Calculated properties

## chalcopyrite AgGaSe2 in I-42d
CHGNet 0.3.0 (machine-learned potential) results
lowest optical phonon at the zone centre (negative if imaginary): -27.40 cm⁻¹

## KFeSSe in Cc, +3.6% biaxial strain in the (001) plane
DFT (r2SCAN) results
remark: not the ground state
density of states within about 0.2 eV of the Fermi level: 0.348 states/eV per atom
spin polarisation near the Fermi level: 99.96 %
largest spin moment on one atom: 2.669 μB

## Bi1 K1 O6 Ru2 in P4/mmm, #123
MACE-MPA-0 (machine-learned potential) results
lowest optical phonon at the zone centre (negative if imaginary): -113.5 cm⁻¹

## TiGeSi2N4O2 in P1, +2% uniaxial strain along [010]
LAK results
calculated band gap: 3.3 eV

## ordered In₀.₅Ga₀.₅Sb in P3m1, #156
DFT-PBE results
energy of formation: -0.1 eV/atom

## sodium silicide in Fm3̄m, #225
DFT-PBEsol results
density: 1.750 g/cm³
mean distance to the nearest neighbour: 2.893 Å
lattice constant a: 5.787 Å
shortest distance from Na to another atom: 2.893 Å

## O2 Pb1 Sn1 in P4mm, #99
rVV10 results
energy of formation: -1.4 eV/atom

## Mg2 Sr1 in Cmcm, #63
DFT-PBE results
energy of formation: 0.0 eV/atom
measured: Mg2 Sr1 (MgZn2 type (C14), P63/mmc): formation enthalpy = -21.3 kJ/mol (298 K)

## Co1 Cu3 in Fm3̄m, #225
DFT-PBE results
remark: not the ground state
net moment: 0.4 μB/atom

## magnesium iodide, two-dimensional crystal, -0.8% uniaxial strain in its plane, at right angles to a shortest lattice vector
HSE06@PBE results
calculated smallest direct gap: 5.081 eV

## wurtzite indium antimonide, +2% biaxial strain in the (0001) plane
HSEsol results
calculated band gap: 0.0 eV
measured: unstrained InSb (F-43m): band gap = 0.16 eV

## hafnium diselenide in P3̄m1, #164, on the lattice of HfS2
PBE+D3(BJ) results
density of states within about 0.2 eV of the Fermi level: 0.117 states/eV per atom

## Li2 Nb1 O6 Ta1 in P4/m, #83
DFT (LDA) results
mean electron mass: 0.44 m_e

## K1 O6 Ti2 Y1 in I4̄2m, #121
AM05 results
remark: doubtful: it includes the strain energy of another functional's geometry
energy of formation: -3.1 eV/atom

## Fe1 La1 O6 Sb2 in R3, #146
DFT-PBEsol results
energy of formation: -1.8 eV/atom

## MgSiAs2 in R-3m, +3% biaxial strain in the (0001) plane
DFT-PBEsol results
volume: 19 Å³/atom